[LDA] fluorite-type PtGa2 (space group Fm-3m): volume per atom = 16.9 Å³ per atom; vs measured: volume 17.21 Å³/atom (diffraction)
[PET-OMat-S (machine-learned potential)] AlBP₂ (space group R3m, rhombohedral), +2% [112̄0] uniaxial strain: lattice thermal conductivity (κxx + κyy + κzz)/3 at 300 K = 50.16 W/m-K, basal-plane (⊥ c) lattice thermal conductivity at T = 300 K = 46.94 W/m-K, c-axis κ_lat at 300 K = 56.60 W/m-K, average κL at 300 K (isotopically pure) = 50.70 W/m-K
[rev-vdW-DF2] graphite (carbon) (space group P6₃/mmc, hexagonal), (0001) in-plane biaxial strain of +1.5%, no out-of-plane cell relaxation: mean nearest-neighbour distance = 1.446 Å, shortest C nearest-neighbour distance = 1.446 Å, maximum first-shell bond length around carbon = 1.446 Å
[LDA] NaCl-type silver chloride, under an applied pressure of 4 GPa: electron effective mass m* = 0.25 m₀; vs measured: AgCl (Fm-3m) at ambient pressure: electron mass 0.431 m_e (polaron mass, cyclotron resonance)
[r2SCAN] fluorite-type lanthanum dihydride, under biaxial strain of +0.5% in the (001) plane: ab-plane ρ × λ = 17.54 10⁻¹⁶ Ω m², out-of-plane (c-axis) ρλ product = 17.13 10⁻¹⁶ Ω m², strain energy Es = 0.229 meV per atom, mean biaxial stress (tension positive) = 0.469 GPa
[PBEsol] Sc2InN3 (space group I4/mmm), +1.5% biaxial strain in the (001) plane, other dimensions held: computed band gap = 0.50 eV
[PET-OMAD-S (machine-learned potential)] In₂PN (space group R3m, rhombohedral): bulk modulus B = 85 GPa
[WC] body-centered cubic lithium, under biaxial strain of -1.5% in the (001) plane: volume per atom = 20.1 Å³ per atom; vs measured: unstrained Li (Im-3m): volume 21.05 Å³/atom (20 K, diffraction)